Formula & Symmetry & Case & Theory & Calculated electronic band gap [eV] & observed \\
\hline
LiAgC2 & P-6m2 & - & HSE & 2.42 & - \\
RhAl6Ge2 & P-62m & (10-10) surface, 5.8 Å film & GGA-PBEsol & 0.00 & - \\
YCo2In & Pmma & (001) surface, 14.1 Å film & HSE & 0.00 & - \\
In2Se & - & (001) thin film, thickness ≈ 9 Å, Tl substituted for the outermost In & HSE12s & 0.00 & - \\
PdZn5 & Cmmm & - & HSE & 0.00 & - \\
Sc3PdNi2 & P4/mmm & (110) surface, 6.7 Å film & r²SCAN & 0.00 & - \\
Cd2OSe & I-42d & (110) surface, 5.9 Å film & HSE & 2.06 & - \\
YCo2P2 & P4/nmm & - & GGA-PBEsol & 0.00 & - \\
(11-20) HgGeSe surface & P3m1 & d_slab = 3.9 Å & WC & 0.98 & - \\
Cd4MgHgZn2Te8 & Imm2 & - & MN12-SX & 1.43 & - \\
CeRh2Ge2 & I4/mmm & (100) surface, 8.2 Å film & HISS & 0.00 & - \\
(11-20) Sr6Rh2Ag surface & P-31m & d_slab = 7.4 Å & HSE & 0.00 & - \\
Hf4Se3STe4 & Cm & - & r²SCAN+D3(BJ) & 0.00 & - \\
SnW3Se8 & P-3m1 & - & HSE & 0.00 & - \\
(11-20) Ru3Pt2Ni surface & P3m1 & d_slab = 6.8 Å & HISS & 0.00 & - \\
WTe2 & Pmn21 & - & MS-PBEl & 0.00 & WTe2 (1T' monolayer, Pmn21): band gap = 0.06 eV (monolayer, film, doped, ARPES) \\
(1 0 0) Sr2Ca2Bi2S surface & I4/mmm & d_slab = 12.9 Å & r²SCAN & 0.18 & - \\
MgZn2S3 & Cmc21 & - & MS1 & 3.28 & - \\
(1 1 0) Ag2ClBr surface & I-42d & d_slab = 6.4 Å & HSE & 3.12 & - \\
TaOI2 & C2/m & 2D form, 1-layer & HISS & 2.22 & - \\
NaTiS2 & - & (11-20) thin film, thickness ≈ 10 Å, Ag substituted for the outermost Na & HSE & 0.00 & - \\
Pb5HgSe6 & C2/m & - & HSE & 0.62 & - \\
Ti3Ir2RhIn3 & P-62m & - & PBEsol+DMFT & 0.00 & - \\
Zr2ZnN & R-3m & - & HISS+SOC & 0.00 & - \\
(1 0 0) Ta5Pt surface & Cmmm & d_slab = 10.0 Å & r²SCAN+SOC & 0.00 & - \\
(11-20) Y3Sb2Se surface & P-3m1 & d_slab = 8.5 Å & HISS+SOC & 0.00 & - \\
VNiGe & Pnma & (001) surface, 10.5 Å film & OFR2 & 0.00 & - \\
SnGeTe2 & Cm & - & r²SCAN & 0.48 & - \\
(1 1 0) Cr4Al surface & I4/m & d_slab = 9.0 Å & HSE & 0.00 & - \\
Fe4Co3PtNi2 & Amm2 & (010) surface, 3.6 Å film & HISS & 0.00 & - \\
(11-20) Ca3STe2 surface & P-3m1 & d_slab = 8.6 Å & GGA-PBEsol & 1.71 & - \\
In3Au & Fm-3m & - & WC & 0.00 & - \\